Calculations on Be3 Ru1 [P63/mmc] with r2SCAN yield a frequency of the softest optical mode at the Brillouin-zone center of 141 cm-1 and a highest Γ-point phonon frequency without LO–TO splitting of 614 cm-1.
With r2SCAN+rVV10, we obtain for BiOI [I4/mmm] a volumetric mass density of 7.17 g/cm^3, a signed distance to the hull of all other phases (positive above) of 22 meV atom⁻¹ and a cohesive energy of 3.36 eV per atom. In experiments on BiOI (phase not stated), the density is 7.922 g/cm³ (tetragonal crystals).
With r2SCAN, we obtain for perovskite MnTiO3 a maximum atomic magnetic moment μ_max of 4.09 μ_B, a magnetisation μ0M of 0.00 T and an energy of the lowest non-ferromagnetic order relative to the ferromagnetic state of -33 meV per magnetic atom. In experiments on MnTiO3 (I, R-3), the ordered moment is 4.55 μB (for Mn, neutron diffraction).
With r2SCAN with independent particles and HSE06's gap, at 589 nm, we obtain for Hf2 N3 O2 Ta1 [Cmcm] a double refraction at 589 nm (if that is longer than the direct-gap wavelength) of 0.448 and a real part of the refractive index at 589 nm (provided the direct gap exceeds the photon energy) of 2.54.
With PBEsol, we obtain for Pb1 Ru1 Se1 Zr6 [P-6] a heat of formation of -0.57 eV per atom.
Calculations on tetragonal SiS2 [I-42d] with r2SCAN yield a cell volume per atom of 22.3 Å³ per atom. In the lab, SiS2 (I-42d) shows a volume of 21.34 Å³/atom (diffraction).
With HSE06+D3, we obtain for Cu3Sn4Te2I7 [P3m1] a heat of formation of -0.34 eV per atom.
Calculations on Na1 Te3 Zr2 [R3m] with r2SCAN yield a heat of formation of -1.07 eV per atom.
With r2SCAN+rVV10, we obtain for HgGaBSe4 [Pc] (gap: G0W0, wavelength: 589, thickness: 500) a theoretical Kane energy at the minimum direct band gap of 4.55 eV.
With r2SCAN, we obtain for Fe4 Sc1 Si2 [Pnnm] a cell volume per atom of 13.2 Å³ per atom.
With PBEsol, we obtain for C3 U1 Zr2 [Immm] a square-wire resistivity ρ (w = 8 nm, T = 300 K) of 17.9 uOhm cm.
Calculations on ordered Rb1.5Li1.5As [R-3m] with r2SCAN+rVV10 yield a heat of formation of -0.61 eV per atom.
With r2SCAN+rVV10, for the best-conducting or the mean polarisation, we obtain for In2 Mg2 Pd1 [I4/mmm] a lowest plasmon energy ħω_p (highest-conductivity or averaged polarization) of 11.96 eV.
With r2SCAN+rVV10, we obtain for K1 Sb1 Sn1 [R3m] a volumetric mass density of 4.28 g/cm^3, a signed distance to the hull of all other phases (positive above) of 15 meV atom⁻¹ and a cohesive energy of 2.81 eV per atom.
With r2SCAN, we obtain for H2 O1 Sc2 [P-3m1] a room-temperature resistivity of 12.8 uOhm cm.
With r2SCAN+rVV10, we obtain for FeIn2GaTe4 [C2] a hole effective mass in the heaviest direction of 0.64 m_e, a vertical energy spacing from the valence band edge to the next band below of 0.57 eV, a minimum energy separation to the next conduction band for states near the CBM of 0.02 eV and a closest approach in energy of the top valence band to the next lower band around the VBM of 0.37 eV.
Calculations on CaZnPH [P3m1] with a calculation of effective masses (r2SCAN on HSE06's structure, without spin-orbit coupling) yield an effective hole mass mh* along the direction of smallest mass of 0.44 m_e, a hole effective mass in the heaviest direction of 0.47 m_e, a vertical energy spacing from the valence band edge to the next band below of 0.41 eV, a minimum energy separation to the next conduction band for states near the CBM of 1.17 eV and a closest approach in energy of the top valence band to the next lower band around the VBM of 0.33 eV.
With r2SCAN, we obtain for Fe2 Mn1 Si1 [Fm-3m] a volumetric mass density of 7.49 g/cm^3, a cohesive energy of 4.49 eV per atom and a DOS at the Fermi level of 0.58 per eV per atom.
Calculations on Br4 Cs1 I1 Sn2 [I4/mcm] with HSE06 yield a theoretical minimum vertical gap between the valence and conduction bands of 2.66 eV.
With the Wannier-Mott model (on r2SCAN's masses and permittivity), we obtain for chalcopyrite LiGaTe2 [I-42d] a Wannier-Mott exciton radius of 20.9 Å and a Wannier–Mott exciton Rydberg energy Ry* of 0.052 eV.
With r2SCAN, we obtain for Pb1 S1 [C2/m] an electron band mass of 0.39 m_e. Measurements on Pb1 S1 (halite, Fm-3m) find an electron mass of 0.16 m_e.
Calculations on LiPdCuSi [F-43m] with isotropic Eliashberg theory in r2SCAN yield a Tc (isotropic Migdal–Eliashberg) of 0.7 K.
With HSE06, we obtain for cubic Cs3AlF6 [Fm-3m] a theoretical minimum vertical gap between the valence and conduction bands of 8.59 eV.
With isotropic Eliashberg theory in r2SCAN, we obtain for In1 Th2 [I4/mcm] a Tc obtained from the isotropic Eliashberg equations with the r²SCAN functional of 0.2 K.